Computed values

According to PBE+D3(BJ), a 2D slab of ZrPbPBr (Pmn2₁, #31) (2 layers) has a calculated VBM–CBM gap of 0.00 eV. At the PBEsol level, the (010) surface plane of KLaC₂O₆ (Cm, #8) (10.4 Å film) shows a ⟨dNN⟩ of 1.536 angstrom, a separation of the film's two opposite outermost atomic planes of 9.623 angstrom and a shortest interatomic distance of 1.246 angstrom. At the PBE level, a neutral Sr vacancy in SrIrO₃ (Cmcm, #63) (30-atom cell) (remark: doubtful) shows an electronic DOS in a window of about ±0.4 eV centered on the Fermi energy of 0.556 states/eV per atom. According to PBEsol, the (100) surface plane of RuVO₄ (Cmmm, #65) (9.8 Å film) has a specific surface energy of 1.08 J m-2. As measured, SiO2 (amorphous) has an ionisation energy of 9.4 eV. According to PBE, the (110) surface plane of stishovite (SiO₂) (5.9 Å film) has a valence band maximum below the vacuum level of 7.98 eV. At the WC level, O-site N (site 4 of 6) in SbTiNbO₆ (P-1, #2) (8.33% N) shows a total magnetization of the cell of 1 Bohr magnetons and a highest spin magnetic moment among all atomic sites of 0.593 Bohr magnetons. When Zr0.5Ti0.5O2 (alloy, Pbcn) is measured, the band gap is 3.65 eV (diffuse reflectance at room temperature). At the PBE+U level, ordered Zr₀.₅Ti₀.₅O₂ (I4₁md, #109) shows a calculated VBM–CBM gap of 2.57 eV. At the PBE level, the (110) surface of Pb5S4Te (C2/m) (8.2 Å film) shows a valence band maximum below the vacuum level of 4.63 eV. Experimentally, bulk AlN (zinc blende, F-43m) has a band gap of 5.34 eV (indirect). At the HSE06 level, the (110) surface plane of zinc-blende AlN (13.9 Å film) shows a calculated VBM–CBM gap of 3.96 eV. At the rSCAN level, the (11-20) surface plane of CuPt-type In₀.₅Al₀.₅P (8.0 Å film) (remark: doubtful: it includes the strain energy of another functional's geometry) shows a specific surface energy of 0.80 J m-2. At the r2SCAN level, a 2D slab of Na₂ReI₄Br₂ (remark: doubtful: it includes the strain energy of another functional's geometry) shows a heat of formation of -0.94 eV per atom. According to PBEsol, Al-site Mg in In₂AlAs₂Sb (P3m1, #156) (1 in 4) has an a-axis length of 4.323 angstrom, a unit-cell parameter c of 10.69 angstrom, a mean dopant-site bond length (CN = 4) of 2.712 angstrom and a ΔV_atom/V_atom of 0.870 %. According to PBE, ordered Ga₀.₅Al₀.₅N (Cm, #8) has an a-axis length of 11.66 angstrom, a lattice parameter b of 3.175 angstrom, a unit-cell parameter c of 5.494 angstrom, a density ρ of 4.618 g/cc, a ⟨dNN⟩ of 1.920 angstrom and a β (conventional cell) of 118.1 degrees. Experiment gives NbN (phase not stated) a work function of 3.92 eV. At the PBE level, the (11-20) surface of WC-type NbN (P-6m2) (4.4 Å film) shows a work function Φ of 3.81 eV. In the lab, In0.5Al0.5N (alloy, wurtzite, P63mc) shows an optical gap of 2.56 eV (film, sputtered on sapphire, degenerate n-type 10^20-10^21 cm-3, Burstein-Moss shifted). According to HSE06, ordered In₀.₅Al₀.₅N (R-3m, #166) has a calculated VBM–CBM gap of 2.86 eV. According to PBE, the (100) surface of Bi2Se3 (Pnma) (11.7 Å film) has a conduction band minimum below the vacuum level of 4.58 eV. According to GFN1-xTB (tight binding), ordered Ge₀.₅Si₄.₅C (P3m1, #156) has a bulk modulus B of 90 GPa. When PtS2 (P-3m1) is measured, a = 3.55 Å (CdI2 type). According to PBE+D3(BJ), PtS₂ (P-3m1, #164) has an a-axis length of 3.584 angstrom and a unit-cell parameter c of 4.643 angstrom. According to LDA, ordered Cd₀.₆Hg₀.₄Se (I-4m2, #119) (remark: doubtful: it includes the strain energy of another functional's geometry) has a heat of formation of -0.40 eV per atom. At the r2SCAN level, P-site Ge (site 1 of 4) in PtSn₃P₂ (P1, #1) (8.33% Ge) shows an electronic DOS in a window of about ±0.4 eV centered on the Fermi energy of 0.179 states/eV per atom. According to PBE, the (101) surface plane of Bi₂O₂Te (I4/mmm, #139) (7.7 Å film) has a ⟨dNN⟩ of 2.377 angstrom, a separation of the film's two opposite outermost atomic planes of 5.934 angstrom and a shortest interatomic distance of 2.190 angstrom. According to PBEsol, P-site Si in InPS₄ (C2, #5) (under +0.75% of biaxial strain in the (100) plane, 1 in 5) (remark: doubtful) has a total magnetization of the cell of 0.474 Bohr magnetons and a highest spin magnetic moment among all atomic sites of 0.046 Bohr magnetons. At the PBE level, the (010) surface plane of Li₂CuO₂ (Immm, #71) (7.4 Å film) shows a conduction band minimum below the vacuum level of 2.72 eV. At the r2SCAN+D3(BJ) level, the (11-20) surface plane of CdHgSTe (P3m1, #156) (6.6 Å film) (remark: doubtful: it includes the strain energy of another functional's geometry) shows a specific surface energy of 0.28 J m-2. According to PBE, the (11-20) surface plane of ordered GaAs₀.₈Sb₀.₂ (R3m, #160) (4.1 Å film) has a specific surface energy of 0.39 J m-2. At the PBE level, a (110) film of MgRh (about 11 Å thick) shows an electronic DOS in a window of about ±0.2 eV centered on the Fermi energy of 0.806 states/eV per atom. According to PBEsol, CdSnO3 (R32) has a polycrystalline shear modulus in the Voigt-Reuss-Hill approximation of 48.85 GPa, an E_Hill of 132.4 GPa, an elastic tensor component C11 of 242.3 GPa and an elastic tensor component C12 of 149.8 GPa. According to PBEsol, the (010) surface plane of PtCu₂ (P2₁/m, #11) (6.7 Å film) has a work function Φ of 4.73 eV. According to rVV10, a 2D slab of LiSbO₂ (P4mm, #99) (2 layers) has an effective mass of electrons of 0.36 m0. According to PBE, a neutral Al vacancy in ordered In₀.₆Al₀.₄P (Imm2, #44) (30-atom cell) has a mean radial displacement of the defect's first coordination shell (positive outward) of -0.060 angstrom and a greatest distance moved by any host atom of 0.316 angstrom. When Ba (Im-3m) is measured, the Poisson's ratio is 0.28 (bcc). At the r2SCAN level, bcc Ba shows a polycrystalline Poisson's ratio ν (Hill average) of 0.209. According to PET-OMat-S (machine-learned potential), the (001) surface plane of Ni₃Sn₂Bi₂ (C2/m, #12) (5.2 Å film) has a specific surface energy of 0.52 J m-2.